Crystal & Symmetry & Case & Method & Volume [Å³/atom] & observed \\
\hline
cubic Au$_3$Cr & Pm$\bar{3}$m & - & r2SCAN & 17.1 & - \\
triclinic C$_{10}$H$_{12}$P$_2$O$_4$ & P$\bar{1}$ & - & rVV10 & 10.4 & - \\
CaB4O7 & Cmcm & - & PBEsol & 8.3 & - \\
rhombohedral Zn$_3$Hg$_3$CdTe$_7$ & R3m & - & PBEsol & 31.6 & - \\
PdNi2Si4 & R-3m & - & GFN1-xTB (tight binding) & 15.3 & - \\
CoNi2Ga & P4/mmm & -2% biaxial strain in the (001) plane & SevenNet-l3i5 (machine-learned potential) & 11.3 & - \\
BiAsSe3 & P21/m & - & PBEsol & 26.4 & - \\
rhombohedral Ag$_2$AuPt & R$\bar{3}$m & ε_[0001] = -1.2%, uniaxial & EAM (force field) & 16.0 & - \\
hexagonal Sc$_4$C$_2$SbAs & P$\bar{6}$m2 & (11$\bar{2}$0)-plane biaxial strain: +0.5% & PET-MAD-S 1.6 (machine-learned potential) & 17.3 & - \\
rhombohedral SnHg$_4$S$_4$Te & R3m & - & PBEsol & 22.3 & - \\
orthorhombic Tl$_2$BaO$_4$ & Cmcm & ε_[001] = +0.5%, uniaxial & PBEsol & 15.6 & - \\
rhombohedral AuRbF$_6$ & R$\bar{3}$ & (0001)-plane biaxial strain: +0.5% & PBEsol & 16.2 & - \\
cubic perovskite potassium niobate & - & ε_[001] = +3%, uniaxial & r2SCAN & 13.0 & unstrained KNbO3 (P4mm): volume 12.98 Å³/atom (diffraction) \\
VTa5C6 & C2/m & - & PBEsol & 10.7 & - \\
YAlCO & R-3m & -0.8% uniaxial strain along [11-20] & PBEsol & 13.1 & - \\
tetragonal Bi$_2$Ca$_5$O$_2$ & P4/mmm & - & SCAN & 24.0 & - \\